Computed values

Crystal & Space group & Case & expt. & Theory & Remark & Theoretical VBM–CBM gap [eV] \\
\hline
ordered ZnTe0.5S0.25Se0.25 & Amm2 & - & - & HSE06@PBE & - & 1.79 \\
CdSn3O4 & - & sheet & - & PW91 & - & 1.80 \\
ordered Hf0.75Zr0.25O2 & I-42m & - & - & mBJ & - & 5.73 \\
InNbS4 & Cmmm & - & - & PBE0 & - & 0.44 \\
O6Pb2SiZr & Amm2 & - & - & r2SCAN+rVV10 & - & 2.72 \\
AsBaClMn & Cm & (001) plane strained biaxially by +3.6% & - & DFT (LDA) & - & 0.54 \\
SrC2-II & C2/c & -1% uniaxial strain along [001] & - & rSCAN & - & 2.63 \\
B5N8Sb3 & P3m1 & at the lattice parameters of Al3B5N8 & - & DFT (LDA) & - & 0.00 \\
Ti2STe2Se & - & sheet & - & DFT-PBE & - & 0.00 \\
LaPd2Sb2 & P4/nmm & +3.38% shear strain between [110] and [001] & unstrained LaPd2Sb2 (P4/nmm): band gap = 0 eV (a metal, no gap) & DFT-PBEsol & - & 0.00 \\
GaAlAsSb & P3m1 & -1% biaxial strain in the (0001) plane & - & PBE0 & doubtful: the run may have ended in a false, metastable or unconverged electronic or spin state & 0.52 \\
Cu3VO4 (copper(I) vanadate) & I-42m & P = 4 GPa & Cu3VO4 (I-42m): optical gap = 1.17 eV (roughly, at an unstated temperature, by diffuse reflectance, on a powder) & DFT-PBEsol & doubtful: the gap is so narrow that the bands may be crossed or inverted & 0.08 \\